First-principles data

Compound	Symmetry	System	Functional	Remark	Result	lab value
LiLuNiSi	F-43m	-	DFT (LDA)	-	orientationally averaged effective hole mass (harmonic average) 0.357 m₀; G_H 68.37 GPa; Young's modulus (Voigt–Reuss–Hill average) 173.0 GPa; elastic constant C11 208.0 GPa; elastic constant C12 80.44 GPa	-
Cs3Na3Bi2	P3m1	-	PBEsol+D3(BJ)	-	calculated band gap 0.00 eV	-
CaSb2RuO6	R3	-1.5% uniaxial strain parallel to [0001]	DFT (r2SCAN)	-	magnetization M 0.20 μB per atom	-
C10H10F6ClN2P	C2/m	-	rVV10	-	volume 11.4 Å³ per atom	-
TiWCo5RhAl4	Pmmm	-	DFT-PBEsol	-	density of states N(E) averaged over approximately E_F ± 0.4 eV 0.696 states/eV per atom; spin polarization around the Fermi energy 2.56 %; maximum local spin moment 0.637 μ_B	-
Sc4RhNi2Zn	R-3m	-	DFT (LDA)	doubtful: it includes the strain energy of another functional's geometry	enthalpy of formation -0.58 eV atom⁻¹	-
PdCo2Pt5Ni2	P2/m	-	DFT-PBEsol	-	magnetization M 0.70 μB per atom	-
Ta4AlGe	I422	-	DFT (r2SCAN)	-	volume 16.8 Å³ per atom	-
RbK3I4	Cmmm	on the lattice of RbTl3I4	DFT (r2SCAN)	-	G_H 6.48 GPa; Young's modulus (Voigt–Reuss–Hill average) 16.66 GPa; isotropic Poisson ratio (VRH) 0.286; longitudinal sound velocity v_l (polycrystalline) 2.582 km s⁻¹; shear sound speed (polycrystalline) 1.414 km s⁻¹	-
MgLi2SiS4	I-42m	using the MgLi2SiSe4 cell parameters	HSEsol	-	calculated band gap 3.58 eV	-
PbGeO3 (lead metagermanate)	Pmmn	-	DFT (LDA)	doubtful: it includes the strain energy of another functional's geometry	enthalpy of formation -1.47 eV atom⁻¹	-
Ag2SiSe3	Cmc21	-	SCAN	-	calculated E_g (direct) 1.157 eV	-
ZnTe	P63/mmc	at 4 GPa	AM05	-	volume 26.0 Å³ per atom	ZnTe (F-43m) at ambient pressure: volume = 28.08 Å³/atom (diffraction)
GeCoSi	Pnma	-	DFT (LDA)	doubtful: it includes the strain energy of another functional's geometry	enthalpy of formation -0.21 eV atom⁻¹	-
Mn2Ag3Al	P4mm	-	DFT-PBEsol	-	density of states N(E) averaged over approximately E_F ± 0.2 eV 0.648 states/eV per atom; spin polarization around the Fermi energy -50.22 %; maximum local spin moment 3.579 μ_B	-
BaCu2S2	I4/mmm	+1.5% uniaxial strain along [110], other dimensions held	PET-MAD-S 1.6 (machine-learned potential)	without LO-TO splitting	maximum zone-center phonon frequency (no LO-TO splitting) 290 cm-1	-
PbMg5Se4Te2	P3m1	-	DFT (r2SCAN)	-	electron effective mass 0.93 m₀	-
Zr3TaSe8	R-3m	-	hybrid DFT (HSE06)	-	density of states N(E) averaged over approximately E_F ± 0.4 eV 0.279 states/eV per atom	-
D88 pentatitanium trisilicide	-	-	hybrid DFT (HSE06)	-	density of states N(E) averaged over approximately E_F ± 0.4 eV 0.396 states/eV per atom	-
Sr2AlNbO6	P4/mmm	+2% uniaxial strain along [001], other dimensions held	HSE12	-	calculated band gap 2.34 eV	-
NaSnBi	P63mc	on the lattice of NaSnSb	hybrid DFT (HSE06)	-	density of states N(E) averaged over approximately E_F ± 0.2 eV 0.057 states/eV per atom	-
InGa3Al2N6	R3	-1% biaxial strain in the (11-20) plane	DFT (r2SCAN)	-	strain perpendicular to the (11-20) plane 0.669 %	-
AgMnTiS4	Imma	(001) biaxial strain, ε_∥ = +3%, ε_⊥ = 0	DFT-PBEsol	-	density of states N(E) averaged over approximately E_F ± 0.4 eV 0.452 states/eV per atom; maximum local spin moment 3.298 μ_B; ΔE vs. the undeformed cell 16.49 meV atom⁻¹; average of the two in-plane principal stresses (tension taken as positive) 4.583 GPa	-
U2Rh2Sn	P4/mbm	-	DFT (LDA)	doubtful: the average over energy may be far from the value at the Fermi level itself, and can even change the other way	density of states N(E) averaged over approximately E_F ± 0.2 eV 2.367 states/eV per atom	-
Co5Ni3	Cmmm	+2.25% uniaxial strain along [100], other dimensions held	PBEsol+DMFT	-	largest long-lived d-shell local moment in the paramagnetic state 1.094 μ_B; maximum equal-time d-shell moment 1.704 μ_B; effective mass enhancement 2.763	-
In4Bi3Sb	I4mm	-	DFT-PBEsol	-	bulk modulus 41 GPa	-
beta-Mn2V2O7	C2/m	-	PBEsol+U	-	volume 12.6 Å³ per atom	volume = 12.85 Å³/atom (diffraction)
In4Ga3P5Sb2	R3m	-	PET-OMat-S (machine-learned potential)	-	volume 21.6 Å³ per atom	-
Co2Ni3Cu2Al7	Amm2	-	DFT-PBEsol	-	volume 11.9 Å³ per atom	-
Au3TaS3Te	R3m	-	MACE-MPA-0 (machine-learned potential)	-	elastic constant C44 8.52 GPa; isotropic Poisson ratio (VRH) 0.311; longitudinal sound velocity v_l (polycrystalline) 2.010 km s⁻¹; shear sound speed (polycrystalline) 1.053 km s⁻¹; Debye temperature (elastic) 116.6 K	-
Ba2Mg6Si2Ge	Amm2	-	hybrid DFT (HSE06)	-	calculated band gap 0.00 eV	-
InAl5PAs5	Pmm2	-	DFT-PBEsol	-	shear sound speed (polycrystalline) 3.120 km s⁻¹; Debye temperature (elastic) 362.1 K	-